First-principles data

r2SCAN run on Sc2SnP (P63/mmc) finished: volume = 21.7 Å³/atom
r2SCAN run on CrTi3S6 (R-3) finished: density = 3.64 g/cm³, energy above competing phases = 2 meV/atom, cohesive energy = 5.02 eV/atom, states at Fermi level = 0.42 per eV per atom
r2SCAN+rVV10 run on CsDyCdTe3 (Cmcm) finished: shear modulus = 15 GPa, Young's modulus = 36 GPa
r2SCAN+U run on B-site ordered inverse spinel NiFe2O4 (P4122), temperature: 300 (remark: without scattering by spins) finished: lattice thermal conductivity in its best direction at 300 K by the Boltzmann equation in r2SCAN+U = 28.33 W/(m K), mean lattice thermal conductivity with one isotope of each element at 300 K by the Boltzmann equation in r2SCAN+U = 27.25 W/(m K), lattice thermal conductivity along a at 300 K by the Boltzmann equation in r2SCAN+U = 26.34 W/(m K), lattice thermal conductivity along b at 300 K by the Boltzmann equation in r2SCAN+U = 26.34 W/(m K), lattice thermal conductivity along c at 300 K by the Boltzmann equation in r2SCAN+U = 28.33 W/(m K); vs expt.: NiFe2O4 (Fd-3m): thermal conductivity = 12.3 W/(m K) (polycrystal, 93.3% dense, 300 K, laser flash diffusivity); NiFe2O4 (inverse spinel, Fd-3m): thermal conductivity = 3.8 W/(m K) (298 K, approximate value)
r2SCAN run on double perovskite Ba2CaTeO6 finished: electronic permittivity by r2SCAN = 3.67
PBE0 run on ferroelectric orthorhombic ZrO2 finished: energy of formation = -3.60 eV/atom; vs expt.: ZrO2 (monoclinic, P21/c): formation enthalpy = -1094.3 kJ/mol, or -3.7806 eV/atom (298 K)
r2SCAN run on Gd3ZnAlS7 (P63) finished: bulk modulus = 57 GPa
phonons at Γ and the response to a field (r2SCAN) run on Mg5Se4S (Cmc21), temperature: 900, bands: hse06, carriers: electrons, doping: 19 finished: static permittivity, as AMSET was given it = 6.7, polar phonon's effective energy = 44 meV
r2SCAN run on Na8Sn (I4/mmm) finished: calculated band gap = 0.00 eV
r2SCAN run on (11-20) Fe5Si surface (P-3m1) finished: surface energy = 2.27 J/m2
r2SCAN+rVV10 run on ordered Mg0.5Zn0.5S (I-42d) finished: shear modulus = 26 GPa, Young's modulus = 70 GPa
r2SCAN+rVV10 run on defect chalcopyrite HgGa2Se4 (I-4) finished: volume = 25.5 Å³/atom
r2SCAN+rVV10 run on Sr5Bi3N (I4/mcm) finished: volume = 33.4 Å³/atom
HSE06 run on Sr3AlSbO7 (I4mm) finished: net moment = 0.00 μB/atom
r2SCAN run on Hf3Sb (I-4) finished: energy of formation = -0.44 eV/atom
r2SCAN run on Ca3TeO6 (R-3) finished: net moment = 0.00 μB/atom
HSE06 run on Sr3CdO4 (Pm-3m) finished: calculated least direct gap = 2.14 eV, calculated band gap with spin-orbit coupling = 1.86 eV, density = 5.67 g/cm³, energy above competing phases = 36 meV/atom
r2SCAN+rVV10 run on (111) PtInGe surface (F-43m) finished: surface energy = 1.05 J/m2
Boltzmann equation in r2SCAN+rVV10, with Cd's mass set to 200.6 run on Cu2CdSiTe2Se2 (Fmm2), temperature: 300, mass of: Cd, mass: 200.6 finished: share of the lattice thermal conductivity that is tunnelling between modes at 300 K by the Boltzmann equation in r2SCAN, with one element's mass changed = 3.00 %, share of the heat-carrying phonons' scattering that is by four-phonon collisions at 300 K by the Boltzmann equation in r2SCAN, with one element's mass changed = 15.0 %, free path beyond which half of the heat is carried at 300 K by the Boltzmann equation in r2SCAN, with one element's mass changed = 114.8 nm, lattice thermal conductivity along a at 300 K by the Boltzmann equation in r2SCAN, with one element's mass changed = 2.89 W/(m K), lattice thermal conductivity along b at 300 K by the Boltzmann equation in r2SCAN, with one element's mass changed = 2.84 W/(m K), lattice thermal conductivity along c at 300 K by the Boltzmann equation in r2SCAN, with one element's mass changed = 2.24 W/(m K)
Boltzmann equation in r2SCAN run on delafossite CuAlO2 (R-3m) finished: share of the lattice thermal conductivity that is tunnelling between modes at 300 K by the Boltzmann equation in r2SCAN = 0.24 %, ratio of the lattice thermal conductivity in r2SCAN at 300 K in the best direction to that in the worst = 1.33, lattice thermal conductivity in r2SCAN at 300 K in the worst direction = 56.25 W/(m K), mean width of the phonons, as a share of their frequency, in r2SCAN at 300 K = 1.8 %
PBEsol, with HSE06's band energies run on wurtsalt ZnZrN2 (P3m1) finished: acoustic phonons' share of the holes' resistance, to the nearest 5% = 10 %, momentum relaxation time of holes = 40 fs, hole mobility along c, where the crystal is tetragonal, trigonal or hexagonal = 50 cm²/(V s), hole mobility from full matrix elements, along the best axis = 140 cm²/(V s), size of the Seebeck coefficient with 10¹⁸ holes per cm³, by that model = 440 μV/K, holes' density-of-states mass on HSE06's bands = 0.84 mₑ
r2SCAN's bands fitted to HSE06's (with spin-orbit coupling) run on TlTeI3 (P21/c), temperature: 900, bands: hse06, carriers: holes, doping: 19 finished: band gap of the bands used, in HSE06 with spin-orbit coupling = 1.45 eV
HSE06 run on Li2Ta4O11 (R-3c) (remark: without LO-TO splitting) finished: top optical phonon = 907 cm-1
r2SCAN+rVV10 run on (10-10) Fe5Co2 surface (R-3m) finished: work function = 4.22 eV
HSE06 run on ZnSn(BO3)2 (R-3) finished: lattice thermal conductivity along a at 300 K by the Boltzmann equation in HSE06 = 9.92 W/(m K), lattice thermal conductivity along b at 300 K by the Boltzmann equation in HSE06 = 9.92 W/(m K), lattice thermal conductivity along c at 300 K by the Boltzmann equation in HSE06 = 7.15 W/(m K), free path beyond which half of the heat is carried at 300 K by the Boltzmann equation in HSE06 = 35.6 nm, mean lattice thermal conductivity with one isotope of each element at 300 K by the Boltzmann equation in HSE06 = 9.30 W/(m K), share of the heat-carrying phonons' scattering that is by four-phonon collisions at 300 K by the Boltzmann equation in HSE06 = 7.1 %
r2SCAN+rVV10 run on RbCrSnS4 (Pm) finished: bulk modulus = 40 GPa
HSE06 run on Ti3Sn7O20 (Cmmm) finished: calculated band gap = 3.75 eV
r2SCAN run on inverse spinel MgGa2O4 (Imma) finished: density = 5.34 g/cm³, energy above competing phases = 5 meV/atom, cohesive energy = 5.04 eV/atom; vs expt.: MgGa2O4 (spinel, Fd-3m): density = 5.298 g/cm³ (X-ray density)
r2SCAN run on Ca4GeN4 (P-1) finished: calculated least direct gap = 1.98 eV
r2SCAN run on HfTeO5 (C2/c) finished: bulk modulus = 211 GPa
r2SCAN+rVV10 run on (001) K3In4Bi4 surface (I4/mmm) finished: work function = 2.00 eV
r2SCAN run on Mg3HgTe4 (P-43m) finished: bulk modulus = 38 GPa